Computed values

DFT (LDA) run on cesium potassium zinc antimonide Cs2K2ZnSb2 in R-3m finished: volume = 42.6 Å³ per atom
DFT-HSE06 run on Pt2Au in I4/mmm finished: volume = 15.9 Å³ per atom
MACE-MPA-0 (machine-learned potential) run on Ir3PtSn8 in Pm-3m finished: volume = 22.2 Å³ per atom
vdW-DF2 run on rubidium copper sulfide RbCuS in P6_3/mmc finished: volume = 25.7 Å³ per atom
HSE03 run on ordered Ga0.25In0.75P in Pmn2_1 finished: volume = 24.3 Å³ per atom
SevenNet-0 (machine-learned potential) run on ZnGaAlS2O2 in C2 finished: volume = 17.1 Å³ per atom
SevenNet-0+D3(BJ) (machine-learned potential) run on K2Mg2Si2O7 in P-31m, at p = 3 GPa finished: volume = 11.1 Å³ per atom
DFT-HSE06 run on VSn in Cmmm finished: volume = 19.4 Å³ per atom
DFT-PBEsol run on MgCd3TeS3 in Cm finished: volume = 26.3 Å³ per atom
PET-OMat-S (machine-learned potential) run on Ba2ZnIn intermetallic in P4/mmm finished: volume = 37.5 Å³ per atom
PET-MAD-S 1.6 (machine-learned potential) run on BaSr3O4 in Pm-3m, at 8 GPa finished: volume = 16.9 Å³ per atom
r2SCAN+rVV10 run on niobium palladium silicide Nb2PdSi2 in Immm, under uniaxial strain of +1.5% in the [100] direction finished: volume = 15.2 Å³ per atom
TM run on BaRh2Sb2 in I4/mmm finished: volume = 24.0 Å³ per atom
LAK run on Nb3Pd intermetallic in Pm-3n finished: volume = 18.1 Å³ per atom
r2SCANh run on strontium cadmium sulfide Sr4CdS5 in I4/mmm finished: volume = 26.1 Å³ per atom
DFT-PBEsol run on RbPtO6Cl in P312, under uniaxial strain of -1% in the [0001] direction finished: volume = 14.4 Å³ per atom
DFT-PBEsol run on cadmium sulfide CdS in R3m, +0.75% biaxial strain parallel to (0001) finished: volume = 24.9 Å³ per atom; vs experimental value: unstrained CdS (F-43m): volume = 24.81 Å³/atom (diffraction)
vdW-DF3-opt1 run on NaAgCdGeSe4 in I-4 finished: volume = 26.8 Å³ per atom
DFT-PBEsol run on Mo2IrNiCu2Al2 in P-4m2 finished: volume = 13.3 Å³ per atom
DFT-PBEsol run on ordered Ga0.25Al0.75N in Amm2 finished: volume = 10.7 Å³ per atom
MACE-MPA-0 (machine-learned potential) run on AgCu4Sn intermetallic in F-43m finished: volume = 14.8 Å³ per atom
DFT-r2SCAN run on barium tin fluoride BaSnF6 in Fm-3m, +1.6% biaxial strain parallel to (001) finished: volume = 24.4 Å³ per atom
DFT-r2SCAN run on Sr2Au in Fm-3m finished: volume = 37.1 Å³ per atom
DFT-HSE06 run on Zr4CoAg intermetallic in P4/mmm finished: volume = 20.2 Å³ per atom